Simulation summary

Calculations on AuZr₄ (C2/m) with OFR2 (remark: doubtful: it includes the strain energy of another functional's geometry) yield a formation energy of -0.22 eV/atom.

With r2SCAN, we obtain for Pd5Bi (Cmme) (+2.25% uniaxial strain along [100], other dimensions held) a mean distance to the nearest neighbour of 2.815 Å, a shortest distance from Pd to its first shell of neighbours of 2.793 Å and a longest distance from Pd to its first shell of neighbours of 3.038 Å.

With PET-OMat-S (machine-learned potential), we obtain for Al₅Co₂Cu₄In₃ (C2) (remark: without LO-TO splitting) a highest zone-center phonon of 370 cm-1.

Calculations on ScMnPd6 (P4/mmm) with LDA (remark: without LO-TO splitting) yield a highest zone-center phonon of 232 cm-1.

Calculations on LuSF (R-3m) (+2.25% shear strain between [0001] and [11-20]) with DD-PBE0 yield a computed smallest direct gap of 4.770 eV.

With HSE06, we obtain for LuO₆RuSr₂ (P4/mmm) (remark: not the ground state) a largest spin moment on one atom of 2.022 μB. As measured, LuO6RuSr2 (P21/c) has an ordered moment of 2.1 μB (for Ru, by neutron diffraction).

Calculations on AgZrPO5 (C2/c) with PBEsol yield a volume of 13.4 Å³/atom.

Calculations on TaS₂ (tantalum disulfide) (R-3m) with r2SCAN+D3(BJ) yield a density of states within about 0.2 eV of the Fermi level of 0.506 states/eV per atom.

With M11-L, we obtain for L12 AgPt₃ a computed band gap of 0.00 eV.

Calculations on Cd2Zn4S5Te (P3) with PBEsol yield a hole mass (harmonic mean over directions) of 0.347 m_e.

With PBEsol, we obtain for Al₂AsGa₂Sb₃ (C2) (remark: doubtful) a mean electronic relative permittivity of 14.92 and a long-wavelength refractive index (mean over directions) of 3.863.

Calculations on AgCu₄Sn (C2) with MACE-MPA-0 (machine-learned potential) yield a formation energy of 0.05 eV/atom.